Computed values

According to DFT (PBEsol), TlIrTe2 [P-3m1] has an incompressibility of 56 GPa.

According to SG4, FrScSe2 [P63/mmc] (remark: without LO-TO splitting) has a highest Γ-point phonon frequency of 281 cm⁻¹.

At the DFT (r2SCAN) level, wolframite-type ScNbO4 [P2/c] shows a Voigt–Reuss–Hill shear modulus of 69.16 GPa, a polycrystalline Young's modulus (Hill) of 183.9 GPa, a frequency of the highest optical mode at Γ in the computed cell of 820.6 cm⁻¹, a ν_VRH of 0.329, an aggregate compressional wave velocity VP of 7.537 km/s and an aggregate shear-wave velocity VS of 3.804 km/s.

At the hybrid DFT (HSE06) level, KLi2Bi [Pmmn] shows a calculated bandgap energy of 0.77 eV.

At the r²SCAN+rVV10 level, Co2Ni4In2BC [I4/mmm] shows a net magnetic moment μ of 0.24 μ_B/atom.

According to DFT (r2SCAN), Ag2Au2SnPbO4 [C2] (biaxially strained by +0.5% in the (001) plane) has an a of 8.431 Å, a b-axis length of 9.149 Å, a unit cell dimension c of 6.059 Å, a crystal density of 9.508 g/cm³, a mean nearest-neighbour (NN) spacing of 2.096 Å and a minimum first-shell coordination distance d_min of O of 2.041 Å.

According to DFT (r2SCAN), AgSn4 [I4/mmm] has a lowest ω_opt(Γ) (< 0 if imaginary) of -34.94 cm⁻¹.

According to DFT (r2SCAN), AlBN2 [P-4m2] (at 2.5 GPa) has an average volume per atom of 8.0 Å³ per atom.

At the rev-vdW-DF2 level, FePt2Ni [P4/mmm] shows an average volume per atom of 13.5 Å³ per atom.

At the DFT (LDA) level, Rb2AuAs [Cmcm] shows an incompressibility of 28 GPa.

According to DFT (PBEsol), MgYNO [Pmc21] (remark: without LO-TO splitting) has a highest Γ-point phonon frequency of 527 cm⁻¹.

At the hybrid DFT (HSE06) level, HfNbV2C4 [Cmmm] shows a density of states within about 0.2 eV of the Fermi energy of 0.400 states/eV per atom.

According to non-SCC DFTB (tight binding), silicon dioxide [P21/c] has an average volume per atom of 13.3 Å³ per atom. In experiments on SiO2 (P3221), the volume is 12.56 Å³/atom (diffraction).

According to DFT (PBEsol), ZrNb3C4 [I4/mmm] has a lowest ω_opt(Γ) (< 0 if imaginary) of 165.1 cm⁻¹, a phonon-induced electrical resistivity parallel to the basal plane at 300 K of 20.63 μΩ cm, a phonon-limited resistivity along the c axis at 300 K of 25.67 μΩ cm, an electron-phonon coupling strength λ of 0.735 and a 300 K electron mean free path of 4.277 nm.

According to DFT (r2SCAN), ordered In0.2Ga0.2Al0.6Sb [Imm2] (remark: without LO-TO splitting) has a highest Γ-point phonon frequency of 332 cm⁻¹.

At the DFT (PBEsol) level, Ag2SnS2Te [Cmc21] shows an incompressibility of 53 GPa.

According to DFT (PBEsol), CsKYInCl6 [R3] has an incompressibility of 16 GPa.

According to hybrid DFT (HSE06), ordered MgSe0.2Te0.8 [I-4m2] has a calculated minimum direct energy gap of 3.080 eV.

According to PET-MAD-S 1.6 (machine-learned potential), Ta2NbW3C4 [Pm] has a heat of formation of -0.41 eV/atom.

According to optB88-vdW, Ni3SnN [Pm-3m] (biaxially strained by +1.5% in the (111) plane) has a density of states within about 0.2 eV of the Fermi energy of 0.838 states/eV per atom, a strain energy of 2.738 meV atom⁻¹ and a mean in-plane stress (negative in compression) of 2.342 GPa.

At the hybrid DFT (HSE06) level, TaPd3 [Fmmm] shows a density of states within about 0.4 eV of the Fermi energy of 0.269 states/eV per atom.

At the DFT (r2SCAN) level, TiCoGe [P-62m] (-3.6% [11-20] uniaxial strain, lateral dimensions fixed) shows a density of states within about 0.2 eV of the Fermi energy of 0.595 states/eV per atom, a spin polarization ratio near the Fermi energy of 19.86 %, a highest spin moment of any atom of 0.591 μB, a strain energy of 16.33 meV atom⁻¹ and a σ (uniaxial, tension positive) of -11.23 GPa.

According to DFT (r2SCAN), Ag2AlGaSSe3 [P1] has a conduction-band effective mass of 0.16 m_e.

According to WC+SOC, Ba2PtSe [P4/mmm] (remark: doubtful) has a harmonic mean of the directional hole effective masses of 0.378 m_e.